cesium copper cobalt sulfide CsCuCoS2 (space group I-4m2, No. 119); GGA-PBEsol; volume: 20.3 Å³ per atom
intermetallic PtAuAg10 (space group Cm, No. 8), uniaxial strain ε = +0.8% along [010]; PET-MAD-S 1.6 (machine-learned potential); volume: 17.3 Å³ per atom
Cr3CP (space group Cmcm, No. 63); GGA-PBEsol; volume: 10.2 Å³ per atom
1T-SnSe2 (space group P-3m1), +0.75% biaxial strain in the (10-10) plane; rev-vdW-DF2; volume: 26.6 Å³ per atom [experiment: unstrained SnSe2 (P-3m1): volume = 25.73 Å³/atom (diffraction)]
gadolinium copper silicide GdCuSi (space group P6_3/mmc, No. 194), -1.5% (10-10) biaxial strain; MACE-MPA-0 (machine-learned potential); volume: 18.8 Å³ per atom
intermetallic FeRh2Al4 (space group I4/mmm, No. 139); r²SCAN; volume: 14.1 Å³ per atom
bcc Ta; GGA-PBEsol; volume: 17.7 Å³ per atom [experiment: volume = 18.01 Å³/atom (diffraction)]
ScTi5N6 (space group C2/m), at 8 GPa; r²SCAN; volume: 9.5 Å³ per atom